DFT results

calcium nitride fluoride (space group I4₁/amd, No. 141) by hybrid DFT (HSE06) => atomic volume 15.5 Å^3/atom
NaLi₂Mg₆Ga₃Te₁₂ (space group P1, No. 1) by r2SCAN+rVV10 => atomic volume 31.7 Å^3/atom
ThNi₃ (space group Cmcm, No. 63) by r2SCAN+rVV10 => atomic volume 15.5 Å^3/atom
CdSc₄Hf(AsO₄)₆ (space group Cm, No. 8) by DFT (r2SCAN) => atomic volume 11.8 Å^3/atom
Ga₅V₄O₁₆(PO₄)·H₂O (space group P1, No. 1) by DFT (r2SCAN) => atomic volume 17.0 Å^3/atom
Sc₈Ti₇N₁₄ (space group R-3m, No. 166) by DFT (r2SCAN) => atomic volume 10.7 Å^3/atom
Hg₃BeS₄ (space group I-42m, No. 121) by DFT (r2SCAN) => atomic volume 22.4 Å^3/atom
Mg₁₄Cd₆Zn₁₄SnSe₃₅ (space group Cm, No. 8) by HSEsol => atomic volume 24.9 Å^3/atom
K16Mo7O29 (space group Pm) by DFT (r2SCAN) => atomic volume 19.4 Å^3/atom
BeCN₂ (space group P6₃cm, No. 185) by DFT (r2SCAN) => atomic volume 8.1 Å^3/atom
Sc2Ru3Si (space group R-3m) by DFT (r2SCAN) => atomic volume 15.8 Å^3/atom
Ni₂ZrSn (space group P6₃/mmc, No. 194) by DFT (r2SCAN) => atomic volume 15.8 Å^3/atom [lab value: Ni2ZrSn (Fm-3m): volume 15.38 Å³/atom (diffraction)]
Mn5Si3 (space group P63/mcm) by hybrid DFT (HSE06) => atomic volume 13.7 Å^3/atom [lab value: volume 12.38 Å³/atom (diffraction)]
Sr₁₅Ti₁₆N₃₂ (space group P4mm, No. 99) by DFT-PBEsol => atomic volume 14.4 Å^3/atom
Cs₇AgSn₈I₈O₄₈ (space group P3, No. 143) by r2SCANh => atomic volume 18.2 Å^3/atom
Ba₂La₂Bi₃ (space group I2₁3, No. 199) by r2SCAN+rVV10 => atomic volume 37.6 Å^3/atom